First-principles data

PET-MAD-S 1.6 (machine-learned potential) predicts that NaInAs in C2/m has a V/N of 25.0 Å³ per atom. MACE-MPA-0 (machine-learned potential) gives intermetallic LuCoGa5 in P4/mmm (-0.8% uniaxial strain along [110]) a V/N of 16.9 Å³ per atom. PBEsol gives Bi6Sn3SbAs2 in C2/m a N(E) within ~0.4 eV of EF of 0.535 states/eV per atom. PBEsol gives SnSiO4 in R3m an electron effective mass of 0.59 m₀. HSE06 gives LaN2 (lanthanum nitride) in Fm-3m a V/N of 16.3 Å³ per atom. WC predicts that NiRhTe (nickel rhodium telluride) in F-43m has a V/N of 17.4 Å³ per atom. r2SCAN gives intermetallic Ti3MoAlCo in Amm2 a V/N of 15.2 Å³ per atom. HSE06 gives Al2In2NSb3 in Pmm2 a N(E) within ~0.2 eV of EF of 0.058 states/eV per atom. SCAN+rVV10 predicts that HfZrVS6 (hafnium zirconium vanadium sulfide) in R3 has a N(E) within ~0.2 eV of EF of 0.498 states/eV per atom, a spin polarization P close to the Fermi level of 97.25 % and a largest local magnetic moment (spin contribution) of 1.206 μB. PBE0 predicts that CF4 (tetrafluoromethane) in Fdd2 has a theoretical bandgap of 12.46 eV. rev-vdW-DF2 predicts that TiO2 (titania) in Fd-3m has a V/N of 24.6 Å³ per atom. Measurements on TiO2 (P42/mnm) find a volume of 10.41 Å³/atom (diffraction). MACE-MPA-0 (machine-learned potential) gives intermetallic NbWMo in C2/m (at 16 GPa) a V/N of 15.8 Å³ per atom. BEEF-vdW predicts that Li6AsP in P-6m2 has an elastic stiffness c33 of 101.5 GPa, an elastic stiffness c44 of 23.96 GPa, a VRH Poisson's ratio of 0.168, a polycrystalline P-wave velocity of 6.545 km/s, a polycrystalline transverse sound velocity of 4.135 km/s and a θD^el of 547.7 K. GFN1-xTB (tight binding) gives WMo3Se8 (tungsten molybdenum selenide) in P-6m2 (-2% biaxial strain in the (0001) plane) (remark: doubtful: it relaxed to a cell whose proportions differ from the given one's by over 8%) an electron effective mass of 0.89 m₀. HSE06 gives TiHfGe2O8 in I-4 (-1.6% biaxial strain in the (001) plane) an onset of the high-absorption region (α ≥ 10/μm) of 4.550 eV, a reflectance at 589 nm of 13.43 %, a n at 589 nm of 2.157, an extinction coefficient k at 589 nm of 0.000, a n at 193 nm of 2.558 and an extinction coefficient k at 193 nm of 0.644. r2SCAN gives intermetallic Nb2Pt in P4/nmm a N(E) within ~0.2 eV of EF of 0.784 states/eV per atom. mBEEF predicts that Ga2TeSe2 in P1 (+2.4% biaxial strain in the (001) plane) has a theoretical minimum direct band gap of 1.581 eV. MACE-MPA-0 (machine-learned potential) gives intermetallic UPdCu4 in F-43m a heat of formation of -0.09 eV/atom. revTPSS gives BaVO3 in Pm-3m a N(E) within ~0.2 eV of EF of 0.372 states/eV per atom, a spin polarization P close to the Fermi level of 53.59 % and a largest local magnetic moment (spin contribution) of 0.868 μB. PET-MAD-S 1.6+D3(BJ) (machine-learned potential) predicts that Al2Ga6Se5S3 in P3m1 (+3% biaxial strain in the (0001) plane) has a strain energy of 16.13 meV atom⁻¹ and a mean in-plane stress (negative in compression) of 3.498 GPa. r2SCAN predicts that intermetallic LaYNi4Ga2 in P-6m2 has an elastic stiffness c33 of 114.8 GPa, an elastic stiffness c44 of 22.16 GPa, a VRH Poisson's ratio of 0.331, a polycrystalline P-wave velocity of 4.433 km/s, a polycrystalline transverse sound velocity of 2.228 km/s and a θD^el of 287.7 K. PBEsol gives Lu2Pb2O7 in Fd-3m (remark: doubtful: two programs disagree under PBEsol) a theoretical bandgap of 0.93 eV. optB88-vdW predicts that intermetallic SrCoCuZn in R3m has a magnetization M of 0.10 μ_B/atom. PET-OMat-S (machine-learned potential) gives intermetallic ZrMnCoSn in F-43m a polycrystalline P-wave velocity of 5.490 km/s, a polycrystalline transverse sound velocity of 3.139 km/s and a θD^el of 417.2 K. r²SCAN+SOC predicts that ZrNi2Si2 in I4/mmm (-2% biaxial strain in the (100) plane) has a N(E) within ~0.2 eV of EF of 0.509 states/eV per atom. r2SCAN gives MgAl2SiO6 in R-3 a crystal density of 3.782 g/cm³, an avg. NN distance rNN of 1.829 Å, a length of lattice vector a of 4.874 Å, a lattice constant c of 12.96 Å and a mean distance d_avg of the 3 nearest atoms from the Al site of 1.831 Å. PBEsol predicts that intermetallic FePd6Co in P4/mmm has a magnetization M of 0.90 μ_B/atom. LDA gives SrAg4Zn in P-6m2 (+3% biaxial strain in the (0001) plane) a N(E) within ~0.2 eV of EF of 0.422 states/eV per atom, a strain energy of 12.25 meV atom⁻¹ and a mean in-plane stress (negative in compression) of 2.985 GPa. HSE06 gives Al2In2NAs3 in Pmm2 (+2% uniaxial strain along [001]) a N(E) within ~0.2 eV of EF of 0.015 states/eV per atom. PBEsol predicts that intermetallic CuCo2Ni in I-4m2 has an elastic stiffness c33 of 291.4 GPa, an elastic stiffness c44 of 140.8 GPa, a VRH Poisson's ratio of 0.313, a polycrystalline P-wave velocity of 6.024 km/s, a polycrystalline transverse sound velocity of 3.144 km/s and a θD^el of 476.4 K. DD-RSH-CAM predicts that CaPb2Te3 in Immm has a theoretical minimum direct band gap of 1.736 eV. r2SCAN gives Na2CuCl3 (sodium copper chloride) in I4/mmm a heat of formation of -1.50 eV/atom.